{"formula": "Au₂SnSb", "sg": "#123", "case": "-0.8% uniaxial deformation along [110]", "xc": "MS-PBEl", "volume [Å^3/atom]": 22.6}
{"formula": "YLuAg4O8", "sg": "I-4", "xc": "r²SCAN", "E_f [eV/atom]": -1.52}
{"formula": "Sr₃Zn", "sg": "#123", "case": "ε_biax = +3% in the (001) plane", "xc": "PBEsol", "electronic DOS in a window of about ±0.2 eV centered on the Fermi energy [states/eV per atom]": 0.951, "Fermi-surface average of vF [10⁵ m/s]": 3.310, "total energy per atom referenced to zero strain [meV/atom]": 5.231, "mean in-plane normal stress in the tension-positive convention [GPa]": 0.864}
{"formula": "Bi₆S₂Te₇", "sg": "#12", "xc": "r²SCAN", "E_f [eV/atom]": -0.27}
{"formula": "Ag₃RuF₇", "sg": "#8", "xc": "PBEsol+DMFT", "max. long-lived d moment (PM state) [μB]": 0.925, "maximum short-time (τ = 0) d-shell moment [μB]": 1.296, "quasiparticle mass enhancement": 1.101}
{"formula": "Pb2ZnSn3S6", "sg": "C2/m", "xc": "HSE06", "remark": "doubtful: it includes the strain energy of another functional's geometry", "E_f [eV/atom]": -0.44}
{"formula": "Pd₅PbAs", "sg": "#123", "case": "ε_biax = -1.6% in the (001) plane", "xc": "PBEsol", "reflectivity R(λ = 589 nm) [%]": 64.06, "refractive index at 589 nm": 2.968, "extinction coefficient κ (λ = 589 nm)": 4.158, "refractive index at 193 nm": 1.529, "extinction coefficient κ (λ = 193 nm)": 1.767}
{"formula": "La₂TiGeO₇", "sg": "#36", "case": "[001]–[100] shear strain: +1.5%", "xc": "MACE-MPA-0 (machine-learned potential)", "total energy per atom referenced to zero strain [meV/atom]": 0.872, "shearing stress [GPa]": 1.446}
{"formula": "SnGe₃C₁₀", "sg": "#160", "xc": "GFN1-xTB (tight binding)", "electronic DOS in a window of about ±0.4 eV centered on the Fermi energy [states/eV per atom]": 0.104}
{"formula": "HfBi₂Sb", "sg": "#36", "xc": "LDA", "electronic DOS in a window of about ±0.2 eV centered on the Fermi energy [states/eV per atom]": 0.487}
{"formula": "MgGeTeO₆", "sg": "#149", "xc": "SevenNet-l3i5 (machine-learned potential)", "VRH shear modulus G [GPa]": 61.18, "Young's modulus E in the Hill approximation [GPa]": 155.4, "elastic tensor component C11 [GPa]": 264.0, "elastic tensor component C12 [GPa]": 110.7, "elastic tensor component C13 [GPa]": 46.93, "elastic tensor component C33 [GPa]": 145.7}
{"formula": "TlGaTe2", "sg": "Ama2", "case": "on the lattice of CsGaTe2", "xc": "HSE06", "theoretical smallest valence-to-conduction band gap at the same k-point [eV]": 1.521, "harmonic mean of the directional hole effective masses [m_0]": 0.757, "expt.": "unstrained TlGaTe2 (I4/mcm): hole mass = 0.73 m_e (Hall effect analysis)"}
{"formula": "Cd₅MnPt₆", "sg": "#71", "xc": "r2SCAN+rVV10", "electronic DOS in a window of about ±0.4 eV centered on the Fermi energy [states/eV per atom]": 0.256, "spin polarization near EF [%]": -2.70, "highest spin moment of any atom [μB]": 4.281}
{"formula": "Pd₄NiCuGa₂", "sg": "#123", "xc": "PBEsol", "E_f [eV/atom]": -0.46}
{"formula": "GdNi2P2", "sg": "I4/mmm", "xc": "PBEsol", "volume [Å^3/atom]": 13.8}
{"formula": "Ba₂ZnO₃", "sg": "#71", "case": "-1% uniaxial deformation along [100]", "xc": "rigid-ion Morse (force field)", "total energy per atom referenced to zero strain [meV/atom]": 0.446, "uniaxial stress (tension positive) [GPa]": -0.823}